First-principles data

Within PBE0@PBE, a (001)-oriented film of zinc diphosphide (t ≈ 14 Å, outermost P atoms replaced with Sb) is found to have a calculated smallest direct gap of 3.141 eV.
A (101)-oriented surface of RbInTe2 (I4/mcm, tetragonal) (slab thickness = 11.3 Å) was studied in HSE06@PBE, where its calculated smallest direct gap equals 2.213 eV.
A free-standing 2D crystal of PtSnMoSe6 (R3, rhombohedral) (1-layer slab) was studied in LDA, where its calculated smallest direct gap equals 0.481 eV.
Within HSE06, a (001)-oriented surface of Th2CeO6 (Immm, orthorhombic) (slab thickness = 17.5 Å) is found to have a calculated smallest direct gap of 3.279 eV.
A (11-20)-oriented surface of MgCd2Zn2Te5 (R3m, rhombohedral) (slab thickness = 8.9 Å) was studied in HSE06, where its calculated smallest direct gap equals 2.554 eV.
Within WC, BeZn2S2Se (P3m1) is found to have a calculated smallest direct gap of 1.962 eV.
Experimentally, GaTe0.5Se0.5 (alloy, monoclinic, C2/m) has a band gap of 1.8 eV (nanostructure, photoluminescence). ordered GaTe0.5Se0.5 (P-3m1, trigonal) was studied in HSE06, where its calculated smallest direct gap equals 1.146 eV.
Experiment gives bulk Ga2Se3 (Cc) a band gap of 2.28 eV (optical absorption edge). Within PBE, the (010) surface of beta-Ga2Se3 (Cc) (5.8 Å film) is found to have a calculated smallest direct gap of 1.647 eV.
Within PBEsol, a (010)-oriented surface of InGaAlP3 (Cm, monoclinic) (slab thickness = 3.9 Å) is found to have a calculated smallest direct gap of 2.028 eV.
Within HSE06@PBE, a (100)-oriented surface of ordered GaSe0.5S0.5 (Pmn21, orthorhombic) (slab thickness = 7.5 Å) is found to have a calculated smallest direct gap of 2.142 eV.
As measured, BN (hexagonal (layered), P63/mmc) has a smallest direct gap of 6.42 eV (film, 300 K, photocurrent excitation spectroscopy). A free-standing 2D crystal of boron nitride (P-6m2, hexagonal) (2 ML) was studied in HSE06, where its calculated smallest direct gap equals 5.952 eV.
Within r2SCAN, a (11-20)-oriented surface of Ga2AlPAs2 (P3m1, trigonal) (slab thickness = 4.0 Å) is found to have a calculated smallest direct gap of 2.247 eV.
As measured, SnO2 (P42/mnm) has a band gap of 3.6 eV (300 K, optical). Within HSE06, tetragonal rutile stannic oxide is found to have a calculated smallest direct gap of 2.401 eV.
Within HSE06, a (11-20)-oriented surface of PbSnSSe (R3m, rhombohedral) (slab thickness = 8.5 Å) is found to have a calculated smallest direct gap of 1.733 eV.
A (110)-oriented surface of lanthanum oxyfluoride (F-43m, cubic) (slab thickness = 8.2 Å) was studied in HSE06@PBE, where its calculated smallest direct gap equals 5.401 eV.
A free-standing 2D crystal of PbSnO2 (P4/nmm, tetragonal) (2 ML) was studied in HSE06@PBE, where its calculated smallest direct gap equals 3.082 eV.
A (11-20)-oriented surface of yttrium orthoaluminate (R-3c, rhombohedral) (slab thickness = 8.0 Å) was studied in r2SCAN, where its calculated smallest direct gap equals 4.628 eV.
A (010)-oriented surface of Hg2Zn3S4Se (Imm2, orthorhombic) (slab thickness = 7.9 Å) was studied in HSE06, where its calculated smallest direct gap equals 1.904 eV.
GaAlB2N4 (Cm) was studied in PBE0@PBE, where its calculated smallest direct gap equals 6.084 eV.
Within HSE06, a sheet of SnPtS4 (C2/m) (3 layers) is found to have a calculated smallest direct gap of 1.871 eV.
LiSi2N3 (Cmc21) was studied in WC, where its calculated smallest direct gap equals 5.549 eV.
A (0001) film of Rb3Bi (about 12 Å thick, with Cs for the outermost Rb) was studied in PBE (remark: doubtful: the gap is so narrow that the bands may be crossed or inverted), where its calculated smallest direct gap equals 0.250 eV.
A (0001)-oriented surface of 4H-germanium (H-passivated thin film, t = 13.1 Å) was studied in HSEsol, where its calculated smallest direct gap equals 0.870 eV.
Within HSE06@PBE, the (100) surface of GeSiO4 (Cmmm) (6.1 Å film) is found to have a calculated smallest direct gap of 4.925 eV.
A sheet of Sn2PtS4Se2 (C2/m) (1 layer) was studied in PBE+D3(BJ), where its calculated smallest direct gap equals 1.715 eV.
Within HSE06@PBE, the (11-20) surface of B2NP (R3m) (8.7 Å film) is found to have a calculated smallest direct gap of 1.874 eV.
Within HSE06@PBE, the (001) surface of LuAgSe2 (P212121) (20.1 Å film) is found to have a calculated smallest direct gap of 2.235 eV.
SnSb2Te4 (R-3m) was studied in LDA (VWN), where its calculated smallest direct gap equals 0.186 eV.
Within PBE+rVV10L, a free-standing 2D crystal of ordered AlSe0.5S0.5 (R3m, rhombohedral) (3 ML) is found to have a calculated smallest direct gap of 2.404 eV.
Measurements on bulk MgSiAs2 (I-42d) find a band gap of 1.83 eV. A (110)-oriented surface of chalcopyrite magnesium silicon arsenide (I-42d, tetragonal) (slab thickness = 6.3 Å) was studied in HSE06@PBE, where its calculated smallest direct gap equals 0.941 eV.
Within rev-vdW-DF2, a sheet of orthorhombic PdS2 (Pbca) (2 layers) is found to have a calculated smallest direct gap of 1.212 eV.
As measured, Sb2S1.5Se1.5 (alloy, Pnma) has a band gap of 1.33 eV (nanostructure, optical absorption). Within PBE+D3(BJ), a free-standing 2D crystal of ordered Sb2S1.5Se1.5 (Pmn21, orthorhombic) (1-layer slab) is found to have a calculated smallest direct gap of 1.117 eV.